PCl3 [P63] / r2SCAN+D4 / mean atomic volume: 29.8 A^3/atom
Ca5Bi3O12 [P-62m] / DFT (r2SCAN) / mean atomic volume: 13.8 A^3/atom
LiTlCoS2 [I-4m2] / DFT (r2SCAN) / mean atomic volume: 20.0 A^3/atom
Cs2ThMo3O12 [R3] / DFT (r2SCAN) / mean atomic volume: 18.8 A^3/atom; vs experiment: Cs2ThMo3O12 (Pnnm): volume = 19.08 Å³/atom (293 K, diffraction)
CsCaP3O9 [Pnma] / r2SCAN+rVV10 / mean atomic volume: 16.8 A^3/atom; vs experiment: volume = 16.98 Å³/atom (293 K, diffraction)
UNpTiO6 [Pc] / DFT (r2SCAN) / mean atomic volume: 12.5 A^3/atom
Na2BaSnTe4 [I-42m] / HSEsol / mean atomic volume: 32.7 A^3/atom
rock-salt FeH / DFT (r2SCAN) / mean atomic volume: 6.8 A^3/atom
Co9P [P4/m] / DFT (r2SCAN) / mean atomic volume: 10.8 A^3/atom
ZrTeS [P3m1] / r2SCAN+D4 / mean atomic volume: 27.4 A^3/atom
Zr3Cu4Ge4 [Immm] / DFT (r2SCAN) / mean atomic volume: 15.7 A^3/atom
LiFeF4 [P2/c] / DFT (r2SCAN) / mean atomic volume: 11.8 A^3/atom
PbBiO2F [P4/nmm] / optB86b-vdW / mean atomic volume: 16.2 A^3/atom
CuPt-ordered In2SbAs / DFT-PBE / mean atomic volume: 33.0 A^3/atom
S2O3Cl3 [C2] / r2SCAN+D4 / mean atomic volume: 21.9 A^3/atom
TlAuS2 [P21/c] / r2SCAN+rVV10 / mean atomic volume: 24.3 A^3/atom
Eu2Lu4Zn3Al3 [I4/mmm] / DFT-PBE / mean atomic volume: 23.2 A^3/atom
Cs2FeSbSe4 [P-1] / r2SCAN+rVV10 / mean atomic volume: 34.7 A^3/atom
ScAgSn [F-43m], ISPIN = 1 / DFT (r2SCAN) / mean atomic volume: 22.7 A^3/atom; vs experiment: ScAgSn (P-62m): volume = 20.94 Å³/atom (293 K, diffraction)
BiCu2BS4 [I-42m] / DFT (r2SCAN) / mean atomic volume: 18.1 A^3/atom
KLaFeO3Cl [P4/nmm] / r2SCAN+U / mean atomic volume: 17.0 A^3/atom
LiLuMgAg [F-43m] / DFT (r2SCAN) / mean atomic volume: 20.3 A^3/atom
Ru8B7P [Amm2] / DFT (r2SCAN) / mean atomic volume: 10.5 A^3/atom
Ce2Ir5B2 [R-3m] / DFT-PBE / mean atomic volume: 15.4 A^3/atom; vs experiment: volume = 15.16 Å³/atom (diffraction)